Computed values

Calculations on Eu$_{3}$MnAg$_{5}$ in R$\bar{3}$, rhombohedral with PBE+U yield a formation energy from the elements of -0.1 eV/atom.
With optB88-vdW, we obtain for HfGeSi in Fdd2, orthorhombic a formation energy from the elements of -0.4 eV/atom.
Calculations on VPtS$_{2}$Se$_{2}$ in P2/m, monoclinic with PET-OMat-S (machine-learned potential) (remark: doubtful: it includes the strain energy of another functional's geometry) yield a formation energy from the elements of -0.5 eV/atom.
With GGA-PBE, we obtain for AuIn$_{2}$ in P$\bar{3}$m1, trigonal a formation energy from the elements of -0.1 eV/atom. Experiment gives AuIn2 (Fm-3m) a formation enthalpy of -18 kcal/mol (298.15 K).
Calculations on PbFe2SnO6 in P4/mmm with GGA-PBE yield a formation energy from the elements of -1.1 eV/atom.
Calculations on ordered In$_{0.5}$Al$_{1.5}$O$_{3}$ in R$\bar{3}$, rhombohedral with PBE+D3(BJ) (remark: doubtful: it includes the strain energy of another functional's geometry) yield a formation energy from the elements of -2.7 eV/atom.
With GGA-PBEsol, we obtain for La$_{2}$CoSnO$_{6}$ in P4/mmm, tetragonal a formation energy from the elements of -2.4 eV/atom.
With rev-vdW-DF2, we obtain for NbAsI in P-6m2 a formation energy from the elements of -0.3 eV/atom.
With GGA-PBE, we obtain for In2GaV2Sb5 in Imm2 a formation energy from the elements of 0.2 eV/atom.
With GGA-PBEsol, we obtain for ordered Hf$_{0.5}$Ti$_{0.5}$O$_{2}$ in P$\bar{4}$2$_{1}$m, tetragonal a formation energy from the elements of -3.4 eV/atom. Experiment gives HfTiO4 (orthorhombic alpha-PbO2 type, disordered, Pbcn) a formation enthalpy of -2034 kJ/mol (powder, 298 K, oxide-melt solution calorimetry with tabulated oxide enthalpies).
Calculations on SiHfCN in Cm, monoclinic with GGA-PBE yield a formation energy from the elements of -0.5 eV/atom.
Calculations on Rb$_{2}$CuSbCl$_{6}$ in P$\bar{3}$m1, trigonal with GGA-PBEsol yield a formation energy from the elements of -1.3 eV/atom.
Calculations on Ti$_{3}$InN$_{4}$ in Pm$\bar{3}$m, cubic with WC (remark: doubtful: it includes the strain energy of another functional's geometry) yield a formation energy from the elements of -1.1 eV/atom.
With GGA-PBEsol, we obtain for Hf$_{2}$Zr$_{2}$NbN$_{5}$ in R$\bar{3}$m, rhombohedral a formation energy from the elements of -1.8 eV/atom.
Calculations on sodium lanthanum titanate in I$\bar{4}$2m, tetragonal with GGA-PBEsol yield a formation energy from the elements of -3.1 eV/atom.
With r2SCAN meta-GGA, we obtain for TaNb2C3 in Immm a formation energy from the elements of -0.7 eV/atom.
With MACE-MPA-0 (machine-learned potential), we obtain for Pb$_{6}$ZnS$_{7}$ in R$\bar{3}$m, rhombohedral a formation energy from the elements of -0.5 eV/atom.
Calculations on SrFe$_{2}$PbO$_{6}$ in P4/mmm, tetragonal with TPSS (remark: doubtful: it includes the strain energy of another functional's geometry) yield a formation energy from the elements of -1.6 eV/atom.
Calculations on Ta2TiW2C5 in C2/m with PET-OMAD-S (machine-learned potential) yield a formation energy from the elements of -0.5 eV/atom.
With PBE+U, we obtain for LiTmMnO$_{4}$ in P4/nmm, tetragonal a formation energy from the elements of -2.6 eV/atom.
With LAK, we obtain for Nb3AsP2 in C2 (remark: doubtful: it includes the strain energy of another functional's geometry) a formation energy from the elements of -0.9 eV/atom.
Calculations on SbTiO$_{3}$ in R3m, rhombohedral with LAK (remark: doubtful: it includes the strain energy of another functional's geometry) yield a formation energy from the elements of -2.3 eV/atom.
With r2SCAN meta-GGA, we obtain for Ba$_{2}$BiTaO$_{6}$ in P4/mmm, tetragonal a formation energy from the elements of -2.6 eV/atom.
Calculations on Zn$_{2}$Ta$_{2}$VO$_{8}$ in C2/c, monoclinic with PBE+U yield a formation energy from the elements of -2.7 eV/atom.